Computed values

Within PBE+D3(BJ), ReWS2Se2 (P3m1, trigonal) is found to have an electronic DOS in a window of about ±0.2 eV centered on the Fermi energy of 0.495 states/eV per atom.
Within LAK, γ′-Ni3Al (Pm-3m) is found to have an electronic DOS in a window of about ±0.2 eV centered on the Fermi energy of 0.441 states/eV per atom, an average band velocity magnitude at E_F of 3.462 10⁵ m/s, a spin polarization near the Fermi level of -44.60 % and a largest local magnetic moment (spin contribution) of 0.422 μ_B. Experimentally, it has an ordered moment of 0.075 μB (cubic Cu3Au type (L1_2), for Ni, magnetisation).
Within MS2, GaNi2 (P6_3/mmc, hexagonal) (remark: doubtful) is found to have an electronic DOS in a window of about ±0.2 eV centered on the Fermi energy of 0.516 states/eV per atom.
RuTiSr2O6 (P4/mmm, tetragonal) (P = 2 GPa) was studied in DFT-PBEsol, where its electronic DOS in a window of about ±0.2 eV centered on the Fermi energy equals 0.357 states/eV per atom.
Within DFT (LDA), VMoS4 (P-6m2, hexagonal) is found to have an electronic DOS in a window of about ±0.2 eV centered on the Fermi energy of 0.512 states/eV per atom and a largest local magnetic moment (spin contribution) of 0.000 μ_B.
Bi3Ni4Sb (P-6m2, hexagonal) was studied in DFT (r2SCAN), where its electronic DOS in a window of about ±0.2 eV centered on the Fermi energy equals 0.585 states/eV per atom.
Within LDA (VWN), AlCoCu2 (P3m1, trigonal) is found to have an electronic DOS in a window of about ±0.2 eV centered on the Fermi energy of 0.751 states/eV per atom, an average band velocity magnitude at E_F of 3.237 10⁵ m/s and a spin polarization near the Fermi level of -33.52 %.
beta′-AgZn (Pm-3m) was studied in DFT (LDA), where its electronic DOS in a window of about ±0.2 eV centered on the Fermi energy equals 0.236 states/eV per atom, its average band velocity magnitude at E_F equals 14.82 10⁵ m/s, its isotropic shear modulus μ (Hill approximation) equals 28.95 GPa, its Young's modulus (Voigt–Reuss–Hill average) equals 80.80 GPa, its elastic constant C11 equals 136.9 GPa and its elastic constant C12 equals 124.5 GPa. Measurements on it find a C11 of 101.9 GPa (ultrasonic pulse-echo data of Matsuo 1980).
Within SCAN, Pd3Ti3GeSi2 (P-62m, hexagonal) (ε_biax = -2.4% in the (0001) plane) is found to have an electronic DOS in a window of about ±0.2 eV centered on the Fermi energy of 0.513 states/eV per atom.
Within DFT-PBE, Nb2TaC3 (P-3m1, trigonal) (biaxially strained by +1.6% in the (0001) plane, cell otherwise fixed) is found to have an electronic DOS in a window of about ±0.2 eV centered on the Fermi energy of 0.359 states/eV per atom, an E(ε) − E(0) of 11.67 meV atom⁻¹ and a mean in-plane stress (negative in compression) of 10.90 GPa.
Within DFT-PBEsol, CSi7 (Pm, monoclinic) is found to have an electronic DOS in a window of about ±0.2 eV centered on the Fermi energy of 0.081 states/eV per atom.
Ta3W2C5 (C2/m) (on the lattice of Ta3Nb2C5) was studied in WC, where its electronic DOS in a window of about ±0.2 eV centered on the Fermi energy equals 0.374 states/eV per atom.
A sheet of VSnSe4 (on the lattice of TaSnSe4) was studied in DFT-PBE, where its electronic DOS in a window of about ±0.2 eV centered on the Fermi energy equals 0.512 states/eV per atom.
CoPdCu (P-3m1) was studied in DFT-PBEsol, where its electronic DOS in a window of about ±0.2 eV centered on the Fermi energy equals 0.930 states/eV per atom, its spin polarization near the Fermi level equals -61.84 % and its largest local magnetic moment (spin contribution) equals 1.849 μ_B.
Sn5Ge3Si2 (Cm, monoclinic) was studied in revTPSS (remark: doubtful), where its electronic DOS in a window of about ±0.2 eV centered on the Fermi energy equals 0.057 states/eV per atom.
CuS (P4_2/mmc, tetragonal) (P = 10 GPa) was studied in DFT-PBE, where its electronic DOS in a window of about ±0.2 eV centered on the Fermi energy equals 0.366 states/eV per atom and its average band velocity magnitude at E_F equals 6.551 10⁵ m/s.
Within DFT-PBEsol, TiVC2 (P4/mmm, tetragonal) is found to have an electronic DOS in a window of about ±0.2 eV centered on the Fermi energy of 0.410 states/eV per atom, an average band velocity magnitude at E_F of 4.447 10⁵ m/s, an isotropic shear modulus μ (Hill approximation) of 213.8 GPa, a Young's modulus (Voigt–Reuss–Hill average) of 515.6 GPa, an elastic constant C11 of 565.9 GPa and an elastic constant C12 of 181.0 GPa.
PtNbSe4 (P2/m, monoclinic) (P = 4 GPa) was studied in PBE+D3(BJ), where its electronic DOS in a window of about ±0.2 eV centered on the Fermi energy equals 0.647 states/eV per atom.
ZnLaSbSe (P4/nmm, tetragonal) was studied in DFT (r2SCAN) (remark: doubtful), where its electronic DOS in a window of about ±0.2 eV centered on the Fermi energy equals 0.170 states/eV per atom.
Within DFT (LDA), CdI2-type PtSe2 (P = 0.5 GPa) is found to have an electronic DOS in a window of about ±0.2 eV centered on the Fermi energy of 0.256 states/eV per atom and an average band velocity magnitude at E_F of 4.806 10⁵ m/s.
Within WC, TaVC2 (P4/mmm) (on the lattice of TaVN2) is found to have an electronic DOS in a window of about ±0.2 eV centered on the Fermi energy of 0.470 states/eV per atom and an average band velocity magnitude at E_F of 5.492 10⁵ m/s.
Within DFT-PBE, CrFeB8 (P2/m) is found to have an electronic DOS in a window of about ±0.2 eV centered on the Fermi energy of 0.182 states/eV per atom.
Within DFT-PBEsol, GaCsSeTe (Pmm2, orthorhombic) (constrained to the CsScSeTe lattice) is found to have an electronic DOS in a window of about ±0.2 eV centered on the Fermi energy of 0.292 states/eV per atom and an average band velocity magnitude at E_F of 2.663 10⁵ m/s.
Within WC, TaW3 (P2/m, monoclinic) (constrained to the W3Mo lattice) is found to have an electronic DOS in a window of about ±0.2 eV centered on the Fermi energy of 0.348 states/eV per atom and an average band velocity magnitude at E_F of 7.873 10⁵ m/s.